compound & space group & system & theory & result & experiment \\
\hline
T2-Al$_2$MgC$_2$ & - & -2.4% biaxial strain in the (11-20) plane & DFT-PBEsol & elastic strain energy 13.26 meV per atom; mean in-plane normal stress in the tension-positive convention -7.846 GPa & - \\
NaTl-type InLi & - & - & DFT-PBE & formation energy -0.27 eV/atom & - \\
wurtzite GaP & P6$_3$mc & - & HSE06@PBE & computed minimum direct energy gap 2.162 eV & GaP (P63mc): band gap = 2.19 eV (nanostructure, film, 10 K, photoluminescence excitation) \\
ordered WTaS$_{1.5}$Se$_{2.5}$ & P3m1 & - & PBE+D3(BJ) & density 8.604 g/cc; mean distance to the closest neighbouring atom 2.511 Å; unit-cell edge length a 3.302 Å; c lattice constant 24.95 Å; average of the 6 shortest interatomic distances from the Ta site 2.544 Å & - \\
TaYO$_4$ & P2$_1$ & +1% biaxial strain in the (010) plane & DFT-PBEsol & computed electronic band gap 3.16 eV & unstrained TaYO4 (phase not stated): optical gap = 5.1 eV (absorbance spectrum) \\
ZrSi$_3$O$_8$ & C2 & - & DFT-PBEsol & average of the 4 shortest interatomic distances from the Zr site 1.947 Å & - \\
ordered Sn$_{0.375}$Si$_{0.125}$Ge$_{0.5}$ & P3m1 & -2.4% biaxial strain in the (11-20) plane & optB88-vdW & cell volume per atom 27.4 A^3/atom & - \\
InTaMgC & P$\bar{6}$m2 & - & DFT-PBEsol & formation energy -0.12 eV/atom & - \\
CdHgSSe & R3m & - & revPBE & cell volume per atom 28.4 A^3/atom & - \\
BVO$_4$ & Cmmm & - & DFT-PBEsol & formation energy -1.84 eV/atom & - \\
HfCo6Ge6 & P6/mmm & - & PET-OMat-S (machine-learned potential) & cell volume per atom 13.2 A^3/atom & - \\
ordered In$_{0.5}$Ga$_{0.5}$Sb & P6$_3$mc & at 2 GPa & DFT-PBEsol & density of states N(E) averaged over approximately E$_F$ ± 0.2 eV 0.485 states/eV per atom & - \\